At the PBE+D3(BJ) level, AlB3N4 (space group Imm2) (P = 1 GPa) shows a longest N–X distance (X = first-shell neighbor) of 1.567 angstrom and a change in cell volume of -3.131 %. According to PBEsol, the mercury manganese silicide HgMnSi (space group F-43m) (remark: not the ground state) has a calculated electronic band gap of 0.0 eV. According to PET-OMat-S (machine-learned potential), Sn2CSiO8 (space group C2) (+3% (100) biaxial strain) has an energy difference ΔE with respect to the unstrained lattice of 3.424 meV atom⁻¹ and a half-trace of the in-plane stress tensor (compression negative) of 1.339 GPa. In the lab, SiS2 (Ibam) shows a = 5.564 Å (structure determination, on the paper's own axes). In the lab, SiS2 (orthorhombic, Ibam) at ambient pressure shows a density of 2.04 g/cm³. According to PBE+D3(BJ), orthorhombic SiS2 (P = 8 GPa) has a length of lattice vector a of 5.123 angstrom, a b lattice parameter of 8.039 angstrom, a c-axis length of 5.352 angstrom, a theoretical density of 2.779 g/cm3, an average nearest-neighbor distance of 2.113 angstrom and a minimum first-shell coordination distance d_min of Si of 2.113 angstrom. At the LDA level, the cobalt manganese sulfide Co3Mn2S2 (space group R-3m) (-4.5% (0001) biaxial strain) shows an electronic density of states near the Fermi level (within about 0.2 eV) of 0.776 states/eV per atom, a spin polarisation of the electronic states near the Fermi level of 68.24 % and a largest single-site spin moment (m_max) of 3.331 Bohr magnetons. According to PET-OMat-S (machine-learned potential), AgCuRu (space group P3m1) has a formation energy from the elements of 0.3 eV/atom. According to PET-OMat-S (machine-learned potential), the hafnium vanadium carbide Hf2VC3 (space group P2_1/m) has an isotropic aggregate V_S of 3.969 km s⁻¹ and a Debye temperature from elastic constants of 581.6 K. At the LDA level, the calcium aluminum sulfide CaAl2S4 (space group Fd-3m) shows a directionally averaged hole effective mass (harmonic mean) of 1.715 m0.